Calculated properties

With an estimate of Ce³⁺'s light (PBEsol ΔSCF and a learned potential's force constants, scaled to measurement), we obtain for CALYO in Pnma, #62 an estimated photon energy of 5d → 4f emission from trivalent cerium of 2.85 eV. Calculations on Mn4SiSe8 in F-43m with r²SCAN yield a mean atomic volume of 22 Å³/atom.